Compound, Symmetry, System, Theory, Remark, Result, expt.
Al2CdSb2Te, "P3m1, #156", -, DD-r2SCANH with spin-orbit coupling, -, excess of the least direct gap over the band gap by DD-r2SCANH 0.00 eV, -
NiCd7Hg8O16(120), "C2/m, #12", -, r2SCAN, -, surface energy 0.42 J/m2, -
AgY6S4, "C2/m, #12", -, r2SCAN, -, shear modulus 39 GPa; Young's modulus 101 GPa, -
BeFe2Si, "I4/mmm, #139", -, r2SCAN, -, largest atomic moment 1.57 μB; magnetisation 0.00 T; size of the spin polarisation at Fermi level 0.00 %; lead of parallel spins over the best other order -35 meV per magnetic atom, -
In2TeSe, "P-3m1, #164", -, r2SCAN+rVV10, -, density 5.55 g/cm³; energy above competing phases 19 meV/atom; cohesive energy 3.15 eV/atom, -
Ti4ON3, "Pm-3m, #221", -, r2SCAN, -, bulk modulus 284 GPa, -
calcium tungstate, "P2/c, #13", -, r2SCAN, -, volume 12.7 Å³/atom, "CaWO4 (I41/a): volume 13.02 Å³/atom (298 K, diffraction)"
Ag4SnTe5, I4/m, -, r2SCAN+rVV10, -, shear modulus 24 GPa; Young's modulus 64 GPa, -
Li2SnSiS4, I-42m, -, HSE06, -, calculated least direct gap 2.56 eV, -
Pt32F, P-43m, no spin, r2SCAN, -, formation energy 0.07 eV/atom, -
RhSn2, Fm-3m, -, r2SCAN, -, magnetic moment 0.00 μB/atom, -
Ni5O12As2(100), "C2/m, #12", slab: large, RPBE, relaxed again to a volume 10% larger than its try's, adsorption energy of Cl by RPBE 0.27 eV, -
ZnSr3Ba4, "Cm, #8", -, r2SCAN+rVV10, -, volume 54.5 Å³/atom, -
Nb4W5, I4/mmm, -, r2SCAN, -, surface energy of the lowest termination of the easiest face 2.32 J/m²; work function of the lowest termination of the easiest face 4.64 eV, -
FeB-type TiSi, Pnma, -, r2SCAN, -, volume 14.7 Å³/atom, -
cadmium aluminate, "R-3, #148", -, r2SCAN, -, density 4.09 g/cm³; energy above competing phases 14 meV/atom; cohesive energy 5.51 eV/atom, -
Bi8VSi7O28, P1, -, r2SCAN, -, shear modulus 31 GPa; Young's modulus 81 GPa, -
rutile-type tantalum dioxide(101), -, -, r2SCAN, -, work function 3.39 eV, -
PdNb2Te6(0001), "P-31m, #162", -, r2SCAN+rVV10, -, work function 4.73 eV, -
TaTiC2, "P-3m1, #164", -, r2SCAN, -, density 9.85 g/cm³; energy above competing phases 53 meV/atom; cohesive energy 7.80 eV/atom; states at Fermi level 0.24 per eV per atom, -
SnAg4, "P2_1/m, #11", -, r2SCAN+rVV10, -, shear modulus 29 GPa; Young's modulus 80 GPa, -
W23HfN48, "C222, #21", -, r2SCAN, -, formation energy -0.29 eV/atom, -
BaCu, P63/mmc, -, vdW-DF3-opt2, -, formation energy -0.10 eV/atom, -
nickel metasilicate, "C2/c, #15", -, r2SCAN, -, magnetic moment 0.00 μB/atom, -